Computed values

Calculations on rhombohedral O3 Si1 Zn1 (R32) (-2% uniaxial strain along [0001]) with MACE-MPA-0 (machine-learned potential) yield a mean atomic volume of 9 Å^3/atom. Experiment gives unstrained O3 Si1 Zn1 (C2/c) a volume of 11.05 Å³/atom (diffraction).

Calculations on trigonal ordered Cd0.5Zn0.5S0.75Se0.25 (P3m1) (+3.6% uniaxial strain along [1-100]) with DFT (PBEsol) yield a mean atomic volume of 23 Å^3/atom.

Calculations on rhombohedral Al2 O3 (R3m) (+0.75% biaxial strain in the (0001) plane) with SevenNet-l3i5 (machine-learned potential) yield a mean atomic volume of 9 Å^3/atom. Experiment gives unstrained Al2 O3 (R-3c) a volume of 8.50 Å³/atom (diffraction).

With DFT (PBE), we obtain for L11 NiCu (R-3m) (at 1.5 GPa) a mean atomic volume of 11 Å^3/atom.